Mn15Si26 [I-42d] | DFT-PBE | lattice constant a 5.490 Å | lattice constant c 65.023 Å; vs lab value: a = 5.525 Å (298 K)
B2 RhGa [Pm-3m] | DFT-HSE06 | volume 13.5 Å³/atom; vs lab value: volume 13.55 Å³/atom (diffraction)